{"formula": "Nd2O2Te", "sg": "I4/mmm", "xc": "HSE06", "remark": "4f levels left out", "computed VBM–CBM gap [eV]": 2.26}
{"formula": "PbAu2O4", "sg": "I4_1/a", "xc": "G0W0 with spin-orbit coupling", "computed VBM–CBM gap [eV]": 1.66}
{"formula": "Ba2WO3F4", "sg": "Cc", "xc": "HSE06", "computed VBM–CBM gap [eV]": 5.34}
{"formula": "ThSn2O6", "sg": "C2/m", "xc": "HSE06", "computed VBM–CBM gap [eV]": 4.56}
{"formula": "NaInTe2", "sg": "I4/mcm", "xc": "HSE06", "computed VBM–CBM gap [eV]": 1.34}
{"formula": "CsLiBa2La4NF15", "sg": "Cmmm", "xc": "HSE06", "computed VBM–CBM gap [eV]": 4.75}
{"formula": "KNb13O33", "sg": "P1", "xc": "HSE06", "computed VBM–CBM gap [eV]": 3.28}
{"formula": "ordered Ge0.2Si0.8C", "sg": "P6_3mc", "xc": "DD-RSH-CAM with spin-orbit coupling", "computed VBM–CBM gap [eV]": 3.22}
{"formula": "YBi15O24", "sg": "Pm", "xc": "HSE06", "computed VBM–CBM gap [eV]": 2.44}
{"formula": "Lu2HfS5", "sg": "C2/m", "xc": "HSE06", "computed VBM–CBM gap [eV]": 2.58}
{"formula": "NiRu3Pt3", "sg": "Pnma", "xc": "r2SCAN", "computed VBM–CBM gap [eV]": 0.00}
{"formula": "Na2ScInSe4", "sg": "P2/m", "xc": "HSE06", "computed VBM–CBM gap [eV]": 1.48}
{"formula": "Cs3KGe11Si12", "sg": "Pm-3n", "xc": "r2SCAN+rVV10", "computed VBM–CBM gap [eV]": 0.00}
{"formula": "CaBe2N2", "sg": "P4/mbm", "case": "start: r²SCAN", "xc": "GW (G0W0 from r2SCAN)", "computed VBM–CBM gap [eV]": 3.13}
{"formula": "LuAsO4", "sg": "Cmcm", "xc": "HSE06", "computed VBM–CBM gap [eV]": 5.63}
{"formula": "Cu2InAlTe4", "sg": "I-4", "xc": "HSE06", "computed VBM–CBM gap [eV]": 1.55}
{"formula": "Fe3CoB8", "sg": "Pm", "xc": "r2SCAN", "computed VBM–CBM gap [eV]": 0.00}
{"formula": "Co2Sn3Te3", "sg": "R-3", "xc": "HSE06", "computed VBM–CBM gap [eV]": 1.07}
{"formula": "BaAc2Al2TiO9", "sg": "Cmmm", "xc": "HSE06", "computed VBM–CBM gap [eV]": 4.03}
{"formula": "Sc2BiTe", "sg": "Pbcm", "xc": "r2SCAN+rVV10", "computed VBM–CBM gap [eV]": 0.00}
{"formula": "Ba3(O2)4", "sg": "P-1", "xc": "r2SCAN", "computed VBM–CBM gap [eV]": 0.47}
{"formula": "Zn2Ge2Te5", "sg": "P-3m1", "xc": "r2SCAN+rVV10", "computed VBM–CBM gap [eV]": 0.00}
{"formula": "Ge2Se3S", "sg": "C2", "xc": "HSE06", "computed VBM–CBM gap [eV]": 2.50}
{"formula": "SnS", "sg": "I-4", "experiment": "SnS (orthorhombic, Pnma): band gap 1.07 eV (ceramic)", "xc": "G0W0 with spin-orbit coupling", "computed VBM–CBM gap [eV]": 1.83}